Simulation summary

Task: estimate the SCAN result for Ba2BiSbO6 (space group R-3) (-1.6% biaxial strain in the (10-10) plane).
Answer: calculated bandgap 2.15 eV

Task: estimate the WC result for LaScO3 (space group P3m1) (on the lattice of LaYO3).
Answer: calculated bandgap 3.36 eV
Measurements on unstrained LaScO3 (Pnma) find a band gap of 6.0 eV (onset of optical conductivity).

Q: What does WC give for ordered Hg0.5Zn0.5Te (space group R3m) (on the lattice of CdZnTe2)?
A: The calculated bandgap is 0.25 eV.

Task: estimate the HSE06@PBE result for ordered Mg0.5Zn0.5S0.75Se0.25 (space group Pm).
Answer: calculated bandgap 2.95 eV